| crystal | symmetry | system | method | remark | result | observed |
|---|---|---|---|---|---|---|
| orthorhombic CoNiGeSi(010) surface | Pmn21 | 5.3 Å film | PBE | - | density of states within about 0.2 eV of the Fermi level 1.060 states/eV per atom | - |
| hcp Fe | P63/mmc | (10-10) surface, 8.5 Å film | PBE | doubtful | density of states within about 0.2 eV of the Fermi level 1.942 states/eV per atom | - |
| orthorhombic WMoGeSi3(010) surface | Amm2 | 6.8 Å film | PBEsol | - | density of states within about 0.2 eV of the Fermi level 0.745 states/eV per atom | - |
| tetragonal PaC2(001) surface | I4/mmm | 9.1 Å film | LDA | - | density of states within about 0.2 eV of the Fermi level 0.839 states/eV per atom | - |
| V2CP MAX phase | P63/mmc | (11-20) surface, 7.6 Å film | WC | - | density of states within about 0.2 eV of the Fermi level 0.830 states/eV per atom | - |
| cubic VNiSi(110) surface | F-43m | 3.9 Å film | WC | doubtful | density of states within about 0.2 eV of the Fermi level 0.383 states/eV per atom; spin polarisation near the Fermi level 68.43 % | - |
| fcc Co | - | - | PBE | - | density of states within about 0.2 eV of the Fermi level 1.181 states/eV per atom; mean Fermi velocity 3.718 10⁵ m/s; spin polarisation near the Fermi level -73.50 %; largest spin moment on one atom 1.745 μB | Co (cubic close-packed (fcc), nanocrystalline, Fm-3m): ordered moment 1.8 μB (film, 21.6 nm, for Co, 300 K, SQUID magnetometry) |
| SnMoS4 | Pmmn | sheet, 2 layers | PBE | - | density of states within about 0.2 eV of the Fermi level 0.368 states/eV per atom | - |